Computed values

According to HISS, the (100) surface of orthorhombic VRh (space group Cmmm, no. 65) (thickness t = 17.3 Å) has a calculated energy band gap of 0.00 eV.
At the vdW-DF2 level, Ti4FeRu3Al8 (space group P-43m) shows a calculated energy band gap of 0.25 eV.
According to HSE12s, the (100) surface of tetragonal Rb2SrSnTe4 (space group I-42m, no. 121) (thickness t = 13.0 Å) has a calculated energy band gap of 2.09 eV.
Experiment gives bulk TlHgCl3 (Pnma) a band gap of 2.74 eV (single crystal, 292 K, optical absorption edge). According to HISS, the (010) surface of orthorhombic TlHgCl3 (space group Pnma, no. 62) (thickness t = 4.3 Å) has a calculated energy band gap of 4.73 eV.